Simulation summary

crystal, symmetry, theory, mean atomic volume [A^3/atom], experiment
HfZrN2, "Pmmn, No. 59", PET-OMAD-S (machine-learned potential), 11.5, -
rock-salt AlN, -, MACE-MPA-0+D3(BJ) (machine-learned potential), 8.1, AlN (P63mc): volume = 10.43 Å³/atom (diffraction)
Cs4Ba5Na3, "Amm2, No. 38", DFT-LDA, 60.2, -
LaScNb2O8, "I-4, No. 82", MACE-MPA-0 (machine-learned potential), 13.0, -
rock-salt ZrC, Fm-3m, DFT (PBE), 13.1, "volume = 12.98 Å³/atom (298 K, diffraction)"
YAlSc4N6, "Cm, No. 8", PET-OMat-S (machine-learned potential), 11.6, -
Au2AgSn, "Fm-3m, No. 225", DFT (PBEsol), 18.7, -
Hf3ZrAu6In6, "I-42m, No. 121", DFT (r2SCAN), 19.8, -
Ba2TiO4, "I4/mmm, No. 139", DFT (PBE), 15.7, Ba2TiO4 (P21/c): volume = 17.61 Å³/atom (diffraction)
SnGe2S4O2, "P1, No. 1", MACE-MPA-0+D3(BJ) (machine-learned potential), 21.2, -
AlIn3O6, Cm, SevenNet-l3i5 (machine-learned potential), 12.8, -
CoNi2Sn2S2, C2/m, SevenNet-l3i5 (machine-learned potential), 16.4, -